First-principles data

Formula & Space group & System & Theory & Remark & Result & measured \\
\hline
InAu2SbBi2 & R3m & - & hybrid DFT (HSE06) & doubtful: it includes the strain energy of another functional's geometry & formation energy 0.0 eV per atom & - \\
magnesium germanium arsenide & I-42d & Cl_As, 1/16 substitution & HSE12s & - & computed widest gap near the Fermi level 0.543 eV; computed gap between filled and empty levels 0.543 eV; net spin moment of the cell 1.998 μB; largest spin moment on one atom 0.272 μB & - \\
potassium manganese chloride(100) & P4/mbm & 10.3 Å thick & BEEF-vdW & not the ground state & electron affinity 4.4 eV & - \\
Sr5Pd2Ag & Fmmm & V_Sr (q = 0) (3-fold site), 32-atom cell, chemical potentials of the pure elements & DFT (r2SCAN) & - & formation energy 1.3 eV & - \\
KMnF4 & P21/c & (010) surface, 11.5 Å film & hybrid DFT (HSE06) & - & ionization potential 7.4 eV & - \\
Mg2ZrAg2Ga2 & C2/m & - & DFT (PBEsol) & - & computed band gap 0.0 eV & - \\
Hf6ZrTi2 & P6/mmm & (10-10) surface, 8.4 Å film & DFT (PBEsol) & - & surface energy 2.1 J/m² & - \\
Pt3Ga & I4/mcm & - & DFT (PBEsol) & - & density of states within about 0.4 eV of the Fermi level 0.533 states/eV per atom & - \\
Fe3Co2Ni7 & C2 & - & hybrid DFT (HSE06) & - & computed band gap 0.0 eV & - \\
CrNi3S4 & P-43m & - & hybrid DFT (HSE06) & doubtful & computed band gap 0.0 eV & - \\
BaHfWN4(110) & P2_1/m & 7.9 Å thick & HSE12 & - & ionization potential 4.5 eV & - \\
AgGa2AsSe2 & I-4m2 & Zn substituting for Ga, 1 in 10 & SOGGA & doubtful: it includes the strain energy of another functional's geometry & substitution energy 0.4 eV & - \\
Si2CN4 & Pc & Nb_Si, 1/8 substitution & PBE0 & - & computed gap between filled and empty levels 2.476 eV; net spin moment of the cell 1 μB; largest spin moment on one atom 0.744 μB & - \\
GeSiS3 & P2_1/c & 2D sheet, 1 ML & HISS & - & ionization potential 6.7 eV & - \\
Ca2MgAu & P4/mmm & (110) surface, 10.2 Å film & sX-LDA & - & work function 3.0 eV & - \\
TaZn3 & P6_3/mmc & - & DFT (LDA) & - & computed band gap 0.0 eV & - \\
La2CrO6 & C2/c & - & DFT (PBEsol) & - & volume 14 Å³ per atom & volume = 14.26 Å³/atom (diffraction) \\
uranium dodecaboride(001) & Fm-3m & 7.4 Å thick & hybrid DFT (HSE06) & - & density of states within about 0.2 eV of the Fermi level 0.400 states/eV per atom & - \\
Ti2V2C3N(11-20) & R-3m & 7.4 Å thick & DFT (r2SCAN) & - & density of states within about 0.2 eV of the Fermi level 0.435 states/eV per atom & - \\
BaSn2O3 & C2/c & (110) surface, 10.0 Å film & DFT (PBEsol) & - & surface energy 0.5 J/m² & - \\
Hf4TiV2N7 & R3m & Zr_Hf (site 4 of 4), 25% Zr-doped & PBEsol+DMFT & not the ground state & largest lasting moment of a d shell in the paramagnet 1.905 μB; largest instantaneous moment of a d shell 2.410 μB & - \\
aluminium selenide & Cmc2_1 & - & HSE06+D3(BJ) & - & computed band gap 2.6 eV & Al2Se3 (α): band gap = 3.1 eV \\
VFe2Pd6(001) & Fmmm & 11.5 Å thick & DFT (PBEsol) & doubtful & work function 4.8 eV & - \\
CaMgZn2Se4 & Amm2 & - & hybrid DFT (HSE06) & doubtful: the cell and its end members may not have kept one structure & energy of mixing from MgZnSe2 and CaZnSe2 in the Cmmm structure 15.89 meV/atom & - \\